Simulation summary

Sm3Ni3Sb4 in I-43d was studied in r2SCAN, where its cell volume per atom equals 22 Å^3/atom.

LiSrSb in P63/mmc was studied in r2SCAN, where its cell volume per atom equals 28 Å^3/atom. When LiSrSb (Pnma) is measured, the volume is 27.29 Å³/atom (diffraction).

SrLaCuGaO$_5$ in Cm was studied in r2SCAN, where its cell volume per atom equals 14 Å^3/atom.

Hf$_6$N$_5$ in C2/m was studied in r2SCAN, where its cell volume per atom equals 13 Å^3/atom.

Sc$_2$AsS in P6$_3$/mmc was studied in r2SCAN, where its cell volume per atom equals 19 Å^3/atom.

Within PBEsol, Mo$_3$Sb in Pm$\bar{3}$n is found to have a cell volume per atom of 16 Å^3/atom.

ZnAlPS in Pca2$_1$ was studied in r2SCAN, where its cell volume per atom equals 20 Å^3/atom.

Within r2SCAN0, Ba$_7$Ca$_8$ZnO$_{16}$ in P2$_1$ is found to have a cell volume per atom of 17 Å^3/atom.

Ti$_{12}$Rh$_8$Au$_5$ in I4/mmm was studied in r2SCAN, where its cell volume per atom equals 16 Å^3/atom.

Within r2SCAN, WPt$_2$ in P6$_3$/mmc is found to have a cell volume per atom of 15 Å^3/atom.

pyrochlore Lu2Ge2O7 in Fd-3m was studied in r2SCAN, where its cell volume per atom equals 11 Å^3/atom. Measurements on Lu2Ge2O7 (P41212) find a volume of 12.43 Å³/atom (diffraction).

Within HSE06, Li$_2$CaAl$_2$O$_2$N$_2$ in P4$_2$/m is found to have a cell volume per atom of 11 Å^3/atom.